1. Ca2BiSb2 (space group Immm), +2.4% biaxial strain in the (100) plane: PET-MAD-S 1.6 (machine-learned potential) lowest Γ-point phonon frequency excluding acoustic modes (imaginary reported as negative) 51.70 1/cm
2. MoSnO4 (space group P213): r2SCAN (remark: without LO-TO splitting) highest Γ-point phonon frequency 933 1/cm [observed: MoSnO4 (P213): highest zone-centre phonon = 911 cm⁻¹ (nanostructure, Raman)]
3. ordered Mg0.5Zn0.5I (space group P63/mmc): r2SCAN calculated E_gap 2.41 eV
4. CsRbV2N4 (space group F-43m): PBEsol shear sound speed (polycrystalline) 3.026 km/s, Debye temperature from elastic wave velocities 389.1 K
5. ZrFe4Au (space group F-43m): PBEsol lowest Γ-point phonon frequency excluding acoustic modes (imaginary reported as negative) 126.2 1/cm
6. ordered IrIn0.5Ga0.5 (space group P4/mmm): vdW-DF-cx average DOS within approximately ±0.2 eV of the Fermi level 0.324 states/eV per atom, ⟨vF⟩ 7.660 10⁵ m/s
7. Pd5Zn (space group C2/m): PBEsol average volume per atom 14.3 A^3/atom
8. ordered Sr0.5Ba0.5Br (space group R-3m), lattice parameters set to SrCaBr2 values: HSE06 lowest Γ-point phonon frequency excluding acoustic modes (imaginary reported as negative) 20.67 1/cm
9. ScGaAl2N4 (space group Cmmm), under uniaxial strain of -0.75% in the [100] direction: r2SCAN lowest Γ-point phonon frequency excluding acoustic modes (imaginary reported as negative) 190.6 1/cm
10. Nb6CN2 (space group P-31m): HSE06 lowest Γ-point phonon frequency excluding acoustic modes (imaginary reported as negative) 166.1 1/cm
11. ZrWO4 (space group Pc): HSE06 (remark: doubtful: it includes the strain energy of another functional's geometry) E_f -2.50 eV/atom
12. InSeO3F (space group P21/m): HSE06 calculated E_gap 4.41 eV
13. Ru3AgNi2 (space group P3m1): PBEsol+SOC average DOS within approximately ±0.2 eV of the Fermi level 1.097 states/eV per atom, maximum local spin moment 0.369 μ_B, maximum magnitude of the site-projected orbital moment 0.047 μ_B
14. Ca2CdBr6 (space group C2/m): HSE06+D3(BJ) reciprocal of the direction-averaged inverse hole effective mass 0.828 m0, modulus of rigidity (Hill average) 10.05 GPa, VRH Young's modulus 25.79 GPa, largest normal-mode wavenumber at the simulation cell's Brillouin-zone center 245.9 1/cm, Poisson's ratio (Hill) 0.283
15. LiNbSeO6 (space group R3): TASK calculated E_gap 2.46 eV
16. HfZr3C (space group Pm-3m): HSE06 calculated E_gap 0.00 eV
17. FeCo3 (space group R-3m): r2SCAN net magnetic moment μ 2.06 μB per atom
18. Sc2HfIn3 (space group P4/mmm): r2SCAN+SOC calculated E_gap 0.00 eV
19. W2NiAl3 (space group R-3m): r2SCAN a-axis lattice constant 4.990 Å, c-axis lattice parameter 11.36 Å, theoretical density 10.32 g/cc, mean nearest-neighbour distance 2.503 Å, smallest first-neighbour distance of nickel 2.378 Å, maximum first-shell bond length around nickel 2.378 Å
20. CaMgAg (space group I4mm): LDA ⟨vF⟩ 5.624 10⁵ m/s
21. ordered In0.75Al0.25As (space group P3m1), +0.75% isotropic strain within the (0001) plane: r2SCAN lowest Γ-point phonon frequency excluding acoustic modes (imaginary reported as negative) 38.52 1/cm
22. GaAl2NP2 (space group P3m1), -0.5% isotropic strain within the (0001) plane: HSE06 (remark: doubtful: the cell may not be fully relaxed) calculated E_gap 0.83 eV
23. NaNiCl3 (space group R-3): PBEsol+U+SOC maximum local spin moment 1.688 μ_B, maximum magnitude of the site-projected orbital moment 0.182 μ_B
24. CuNi2Sn (space group P4/mmm): r2SCAN average DOS within approximately ±0.4 eV of the Fermi level 0.489 states/eV per atom, largest normal-mode wavenumber at the simulation cell's Brillouin-zone center 257.7 1/cm
25. AgGa5Te8 (space group P-42m): PET-OMat-S (machine-learned potential) bulk modulus B0 27 GPa
26. Mo3In (space group P4/mmm): PBEsol+SOC calculated E_gap 0.00 eV
27. MgLa2TlN (space group P4/mmm): AM05 average volume per atom 23.6 A^3/atom
28. CaCdSn3O8 (space group Cm): MACE-MPA-0+D3(BJ) (machine-learned potential) (remark: without LO-TO splitting) highest Γ-point phonon frequency 606 1/cm
29. CdRhNiTl (space group F-43m): MACE-MPA-0 (machine-learned potential) (remark: without LO-TO splitting) highest Γ-point phonon frequency 157 1/cm
30. ZrNb2ReS8 (space group P3m1): rVV10 C33 57.14 GPa, C44 6.33 GPa, maximum local spin moment 0.326 μ_B, Poisson's ratio (Hill) 0.331
31. InGaS2 (space group P21/m), +0.8% biaxial strain in the (010) plane: r2SCAN lowest Γ-point phonon frequency excluding acoustic modes (imaginary reported as negative) 35.44 1/cm
32. OsPdSb (space group F-43m): HSE06 (remark: without LO-TO splitting) highest Γ-point phonon frequency 224 1/cm